Calculated properties

Task: estimate the PBE result for triclinic sodium orthostannate (Na4SnO4) [P-1, #2] (+2% uniaxial strain along [001], other dimensions held).
Answer: mean distance to the nearest neighbour 2.161 Å, shortest distance from O to its first shell of neighbours 1.975 Å and longest distance from O to its first shell of neighbours 2.012 Å

Q: What does PET-OMat-S (machine-learned potential) give for cubic perovskite cesium manganese fluoride (remark: not the ground state)?
A: The longitudinal speed of sound in a polycrystal is 4.478 km/s, the transverse speed of sound in a polycrystal is 2.457 km/s and the elastic Debye temperature is 317.1 K.

Q: What does PBEsol give for MnVSb2Br2 [Pm]?
A: The volume is 23.7 Å³/atom.

Q: What does PBE give for tetragonal Ag3Ni3Sn2 [P-4m2, #115] (-3% biaxial strain in the (110) plane)?
A: The lattice constant a is 4.390 Å, the lattice constant c is 6.609 Å, the density is 9.645 g/cm³, the mean distance to the nearest neighbour is 2.705 Å, the shortest distance from Ag to its first shell of neighbours is 2.710 Å and the longest distance from Ag to its first shell of neighbours is 3.304 Å.

Q: What does MACE-MPA-0 (machine-learned potential) give for Mg2PCl [R3m] (remark: without LO-TO splitting)?
A: The highest zone-center phonon is 376 cm-1.

Task: estimate the LDA result for monoclinic Ni2PdPt [P2/m, #10].
Answer: density of states within about 0.2 eV of the Fermi level 1.675 states/eV per atom, mean Fermi velocity 2.484 10⁵ m/s, spin polarisation near the Fermi level -70.71 % and largest spin moment on one atom 0.862 μB

Q: What does HSE06 give for tetragonal Ni2O4Zn [I4_1/a, #88]?
A: The largest spin moment on one atom is 0.922 μB.

Q: What does RPBE give for hexagonal CrMo2N6Ti3 [P-6, #174] (+0.75% biaxial strain in the (0001) plane)?
A: The magnetic moment is 0.05 μB/atom.

Q: What does PBE give for monoclinic HfPtS4 [P2/m, #10]?
A: The hole mass (harmonic mean over directions) is 0.574 m_e.

Task: estimate the PBEsol result for GaP [R-3m] (-1% biaxial strain in the (11-20) plane) (remark: without LO-TO splitting).
Answer: highest zone-center phonon 469 cm-1
When unstrained GaP (zinc blende, F-43m) is measured, the highest zone-centre phonon is 367 cm⁻¹ (Raman spectroscopy).

Q: What does RPBE give for CsCl-type AgLi?
A: The calculated band gap is 0.00 eV.

Q: What does MACE-MPA-0 (machine-learned potential) give for trigonal CoReTa [P3m1, #156] (remark: without LO-TO splitting)?
A: The highest zone-center phonon is 161 cm-1.

Q: What does PET-OMAD-S (machine-learned potential) give for orthorhombic AuIn8Pd [C222, #21]?
A: The bulk modulus is 57 GPa.

Task: estimate the r²SCAN+D3(BJ) result for hexagonal Al2SeTe [P6_3mc, #186].
Answer: hole mass (harmonic mean over directions) 0.435 m_e, shear modulus (Hill average) 16.62 GPa, Young's modulus (Hill average) 41.50 GPa, elastic constant C11 87.01 GPa and elastic constant C12 22.83 GPa

Q: What does LDA give for orthorhombic O8P2W [Pnnm, #58] (remark: doubtful: it includes the strain energy of another functional's geometry)?
A: The formation energy is -2.36 eV/atom.

Task: estimate the PBE result for tetragonal BaCaO6Sn2 [P4/mmm, #123] (remark: without LO-TO splitting).
Answer: highest zone-center phonon 758 cm-1

Q: What does PBE give for tetragonal niobium phosphide (NbP) [I4_1md, #109] (+1.5% biaxial strain in the (100) plane) (remark: without LO-TO splitting)?
A: The highest zone-center phonon is 374 cm-1.
Measurements on unstrained NbP (non-centrosymmetric body-centred tetragonal (NbAs type), I41md) find a highest zone-centre phonon of 389.2 cm⁻¹ (single crystal, 300 K, polarized micro-Raman).

Task: estimate the PBE result for orthorhombic Au2Br3I3K2 [Fmm2, #42].
Answer: hole mass (harmonic mean over directions) 0.178 m_e

Task: estimate the PBEsol result for trigonal Al3AsPSb [P3m1, #156].
Answer: electron effective mass 0.33 m_e

Task: estimate the PBEsol result for tetragonal Cu3Ir3Ta2 [P-4m2, #115] (at 15 GPa).
Answer: density of states within about 0.2 eV of the Fermi level 0.699 states/eV per atom

Task: estimate the PET-OMAD-S (machine-learned potential) result for rhombohedral GeSiSn2 [R3m, #160].
Answer: volume 27.7 Å³/atom

Task: estimate the HSE06@PBE result for monoclinic Al2GaInO6 [Cm, #8].
Answer: calculated smallest direct gap 4.632 eV

Q: What does PET-OMAD-S (machine-learned potential) give for orthorhombic AgAuTe [Fddd, #70]?
A: The lowest optical phonon at the zone centre (negative if imaginary) is -27.00 cm⁻¹.

Task: estimate the PBEsol result for rhombohedral AgCu2Ni [R-3m, #166].
Answer: lattice constant a 2.625 Å, lattice constant c 25.24 Å, density 9.716 g/cm³ and mean distance to the nearest neighbour 2.505 Å

Q: What does PBE give for hexagonal As2Cl2FeNb [P-6m2, #187] (spins ferromagnetic)?
A: The magnetic moment is 0.04 μB/atom.

Task: estimate the PBE+D3(BJ) result for trigonal In4SSe2Te [P3m1, #156] (remark: doubtful).
Answer: density 5.397 g/cm³

Q: What does PBE give for Ge2Sb2Te5 [Cm] (+2% biaxial strain in the (001) plane, other dimensions held) (remark: doubtful)?
A: The energy relative to the unstrained cell is 6.120 meV/atom.

Q: What does BLYP+D4 give for cubic LaAlO3 [Pm-3m] (+2.25% biaxial strain in the (001) plane, other dimensions held)?
A: The calculated smallest direct gap is 3.624 eV.
Measurements on unstrained LaAlO3 (R-3c) find a band gap of 5.6 eV (single crystal, optical measurement).

Q: What does GFN1-xTB (tight binding) give for rock salt vanadium carbide (-1.6% biaxial strain in the (001) plane)?
A: The volume is 8.6 Å³/atom.
When unstrained VC (Fm-3m) is measured, the volume is 9.14 Å³/atom (diffraction).

Q: What does SevenNet-0 (machine-learned potential) give for orthorhombic Ga3InP4 [Amm2, #38]?
A: The formation energy is -0.35 eV/atom.

Task: estimate the CHGNet 0.3.0 (machine-learned potential) result for rhombohedral ferric sulfide (Fe2S3) [R-3c, #167] (-0.8% biaxial strain in the (0001) plane) (remark: doubtful: it relaxed to a cell whose proportions differ from the given one's by over 8%).
Answer: energy relative to the unstrained cell 0.894 meV/atom and mean in-plane stress, positive in tension -1.293 GPa

Task: estimate the PBEsol result for rhombohedral calcium cyanamide (CaCN2) [R-3m, #166].
Answer: lowest optical phonon at the zone centre (negative if imaginary) 249.1 cm⁻¹